## Y2InBN4 in Cm
revPBE results
remark: doubtful: it includes the strain energy of another functional's geometry
formation energy: -0.77 eV/atom

## SnSb in Pmna, -2% biaxial strain in the (001) plane
DFT-PBEsol results
volume per atom: 27.1 Å^3/atom
experiment: unstrained SnSb (Fm-3m): volume = 28.79 Å³/atom (diffraction)

## chalcopyrite CuGaTe2 in I-42d
DFT (LDA) results
remark: doubtful: the gap is so narrow that the bands may be inverted
orientationally averaged effective hole mass (harmonic average): 0.073 m_0
experiment: CuGaTe2 (I-42d): hole mass = 0.65 m_e (powder, doped, 300 K, density-of-states mass from measured Seebeck and Hall data)

## RuAl2 in Pmmn
DFT-PBE results
calculated electronic band gap: 0.00 eV
experiment: RuAl2 (Fddd): band gap = 0.3 eV (polycrystal, 95% dense, Arrhenius fit of resistivity above 500 K)

## Y2Zr2O5Se2 in I4/mmm, P = 4 GPa
PET-OMat-S+D3(BJ) (machine-learned potential) results
volume per atom: 16.8 Å^3/atom

## ZrTi2N3 in Immm
DFT-PBE results
near-Fermi-level density of states (DOS, window half-width ≈ 0.2 eV): 0.424 states/eV per atom

## Al5As2Sb3 in I-4m2
DFT-PBEsol results
c13: 45.21 GPa
c33: 88.29 GPa
c44: 40.60 GPa

## Ir2B3C in Pmn21
r2SCAN+rVV10 results
remark: doubtful: it includes the strain energy of another functional's geometry
formation energy: 0.11 eV/atom

## CdZnO2 in P3m1, +0.75% strain applied along the [0001] axis
DFT-PBEsol results
unit-cell edge length a: 3.375 Å
length of lattice vector c: 17.00 Å
mass density: 6.235 g/cm3
average nearest-neighbor distance ⟨dNN⟩: 2.050 Å
minimum first-shell coordination distance d_min of Zn: 1.943 Å
longest Zn–neighbour distance in the first coordination sphere: 2.033 Å

## FeNi2ZnAl2 in Pm, +1% strain applied along the [001] axis
PET-OMat-S (machine-learned potential) results
volume per atom: 12.0 Å^3/atom

## Ga5AlN6 in P31m
HSE03 results
calculated electronic band gap: 3.14 eV

## Ni3Au3InSn in Pmm2
LAK results
net magnetic moment μ: 0.20 μB per atom

## diamond cubic Sn
PET-OMAD-S (machine-learned potential) results
volume per atom: 34.8 Å^3/atom
experiment: volume = 34.19 Å³/atom (diffraction)

## Sr2CP2Cl2 in C2/m
PET-OMat-S+D3(BJ) (machine-learned potential) results
lowest optical-branch frequency at the BZ center (negative for an imaginary mode): 45.39 cm⁻¹

## Ba2LaTaO6 in R-3, +3% (0001) biaxial strain
PET-OMAD-S (machine-learned potential) results
lowest optical-branch frequency at the BZ center (negative for an imaginary mode): 79.70 cm⁻¹

## CoNi3Si4 in Pm, P = 12 GPa
DFT-PBE results
near-Fermi-level density of states (DOS, window half-width ≈ 0.2 eV): 0.283 states/eV per atom

## LiAlPI in P63mc, +1% (0001) biaxial strain
DFT-PBEsol results
remark: doubtful
near-Fermi-level density of states (DOS, window half-width ≈ 0.2 eV): 0.157 states/eV per atom

## PbAl2TiO6 in P4/mmm
DFT-HSE06 results
calculated electronic band gap: 1.25 eV

## Cs2CO3 in P63/mcm
rSCAN results
formation energy: -1.78 eV/atom
experiment: Cs2CO3 (P21/c): formation enthalpy = -1139.7 kJ/mol (298 K)

## KLi6Sc in R-3m
DFT-PBEsol results
mass density: 0.961 g/cm3
average nearest-neighbor distance ⟨dNN⟩: 3.001 Å
unit-cell edge length a: 4.807 Å
length of lattice vector c: 32.55 Å
⟨dNN⟩ (K site, 8-fold coordination): 3.743 Å

## L10 NiPt, ferromagnetically ordered
DFT-PBEsol results
formation energy: -0.09 eV/atom
experiment: Pt0.5Ni0.5 (alloy, Fm-3m): formation enthalpy = -9.264 kJ/mol, or -0.09601 eV/atom (298 K, solid solution, from solid Pt and Ni)

## rocksalt PbSe in Fm-3m, +1% (111) biaxial strain
LAK results
calculated electronic band gap: 1.08 eV
experiment: unstrained PbSe (rocksalt, Fm-3m): band gap = 0.26 eV (direct)

## BaSrHf2O6 in P4/mmm, +1% uniaxial strain along [110]
PET-OMat-S (machine-learned potential) results
remark: doubtful: the cells may differ in a second way, such as a distortion that only some of them made, so their differences needn't come from the stated change
strain energy per atom: 0.563 meV atom⁻¹
uniaxial stress (+ tensile, − compressive): 2.563 GPa

## WMoIrAg in Pmm2, +1.6% strain applied along the [100] axis
PET-OMat-S (machine-learned potential) results
strain energy per atom: 4.217 meV atom⁻¹
uniaxial stress (+ tensile, − compressive): 4.965 GPa

## NbWAl in P-6m2
rev-vdW-DF2 results
D(EF): 0.671 states/eV per atom
average vF: 4.463 10⁵ m/s

## AlFe3O6 in R3
DFT-PBEsol results
formation energy: -1.75 eV/atom

## hexagonal close-packed Y, P = 1.5 GPa
DFT-PBEsol results
near-Fermi-level density of states (DOS, window half-width ≈ 0.2 eV): 1.917 states/eV per atom

## HfTi3VN5 in Cm
MACE-MPA-0 (machine-learned potential) results
volume per atom: 9.9 Å^3/atom

## Li3AuCl4 in I4/mmm
DFT-PBE results
unit-cell edge length a: 5.185 Å
length of lattice vector c: 11.43 Å
mass density: 3.886 g/cm3
average nearest-neighbor distance ⟨dNN⟩: 2.577 Å

## Ca3AsCl3 in Pm-3m
PET-MAD-S 1.6 (machine-learned potential) results
formation energy: -2.32 eV/atom

## MgPbZnS3 in Imm2
DFT-PBE results
electron effective mass: 0.34 m_0

## L12 LaPd3 in Pm-3m
DFT-PBE results
volume per atom: 19.2 Å^3/atom
experiment: volume = 18.89 Å³/atom (diffraction)